zinc blende InSb by PBEsol → Vickers hardness (empirical model) 3.145 GPa, longitudinal acoustic velocity (polycrystalline average) 3.533 km/s, polycrystalline shear wave velocity 1.913 km/s, Debye temperature from elastic constants 195.2 K; vs observed: Knoop hardness = 2.16 GPa, longitudinal speed of sound = 3.66 km/s (298 K), transverse speed of sound = 1.91 km/s (293 K), Debye temperature = 203 K (referred to 0 K)
CdHgCa2S4 in #156 by revPBE → conduction-band effective mass 0.17 m_e